formula, symmetry, system, experimental value, theory, result
Al₉Co₇, "Pm3̄m, cubic", -, -, GGA-PBEsol, unit-cell parameter a 5.727 Å
CuZnO2, P-4m2, "Ga substituting for Zn, under +1% of biaxial strain in the (001) plane, 25% Ga", -, DFT-LDA, unit-cell parameter a 3.204 Å; c lattice constant 8.686 Å; average distance from the impurity site to the 4 nearest atoms 1.858 Å; relative change in volume per atom 0.721 %
4H-SiC, P63mc, "Sb substituting for Si (site 2 of 2), under +1.2% of biaxial strain in the (0001) plane, 1 in 16", -, GGA-PBE, unit-cell parameter a 3.131 Å; c lattice constant 10.23 Å; average distance from the impurity site to the 4 nearest atoms 2.074 Å; relative change in volume per atom 0.979 %
ordered Ge₀.₃Si₀.₇, "Cm, monoclinic", "In_Ge defect (site 2 of 3), 16.7% In", -, GGA-PBE, unit-cell parameter a 13.15 Å; cell length b 3.902 Å; c lattice constant 9.743 Å; average distance from the impurity site to the 4 nearest atoms 2.597 Å; relative change in volume per atom 2.096 %
HfZrO4, Pmmn, -, -, GGA-PBE, unit-cell parameter a 3.612 Å; cell length b 3.613 Å; c lattice constant 10.55 Å
AlIn₂AsSb₂, "Cm, monoclinic", "Hg_Al defect, 1 in 5", -, DFT-LDA, unit-cell parameter a 7.596 Å; cell length b 13.16 Å; c lattice constant 4.372 Å; average distance from the impurity site to the 4 nearest atoms 2.694 Å; relative change in volume per atom 0.869 %
SnZnO₃, "R3c, rhombohedral", "In_Sn defect, 1 in 8", -, GGA-PBE, unit-cell parameter a 5.352 Å; c lattice constant 14.28 Å; average distance from the impurity site to the 6 nearest atoms 2.190 Å; relative change in volume per atom 0.485 %
ordered W₀.₅Mo₀.₅N, "P3m1, trigonal", under +1% of biaxial strain in the (0001) plane, -, GGA-PBE, unit-cell parameter a 2.901 Å; c lattice constant 5.727 Å
AuK₃Ge₄, "Pmmn, orthorhombic", -, "a = 6.655, b = 11.911, c = 6.081 Å (on the paper's own axes)", GGA-PBEsol, unit-cell parameter a 6.571 Å; cell length b 11.90 Å; c lattice constant 6.076 Å; ρ 4.227 g/cm³; average nearest-neighbor distance 2.834 Å; minimum interatomic distance 2.555 Å
ZrMoN2, P-6m2, -, -, GGA-PBE, unit-cell parameter a 3.007 Å; c lattice constant 5.639 Å
Pb₇S₆Se, "R3̄m, rhombohedral", -, -, r²SCAN, unit-cell parameter a 4.246 Å; c lattice constant 72.76 Å
Zn₂PBr, "R3m, rhombohedral", -, -, PBE+D3(BJ), unit-cell parameter a 3.984 Å; c lattice constant 20.31 Å; ρ 4.313 g/cm³; average nearest-neighbor distance 2.361 Å; mean interlayer d-spacing 6.770 Å
Na3PSe4, P-421c, "Sb substituting for P, 1 in 4", -, GGA-PBE, unit-cell parameter a 7.425 Å; c lattice constant 7.490 Å; average distance from the impurity site to the 4 nearest atoms 2.513 Å; relative change in volume per atom 2.185 %
NiAs-type CuSn, "P6₃/mmc, hexagonal", -, "a = 4.19, c = 5.086 Å (diffraction)", GGA-PBEsol, unit-cell parameter a 4.120 Å; c lattice constant 4.981 Å; ρ 8.267 g/cm³; average nearest-neighbor distance 2.588 Å; minimum interatomic distance 2.490 Å
Ni2SiO4, Fd-3m, "Sb substituting for Si, 1 in 4", -, GGA-PBEsol, unit-cell parameter a 8.164 Å; average distance from the impurity site to the 4 nearest atoms 1.997 Å; relative change in volume per atom 5.420 %
ordered AlP₀.₂₅As₀.₇₅, "Pmm2, orthorhombic", "Cd_Al defect (next to 4 As), 1 in 16", -, GGA-PBEsol, unit-cell parameter a 3.990 Å; cell length b 7.990 Å; c lattice constant 5.656 Å; average distance from the impurity site to the 4 nearest atoms 2.578 Å; relative change in volume per atom 0.990 %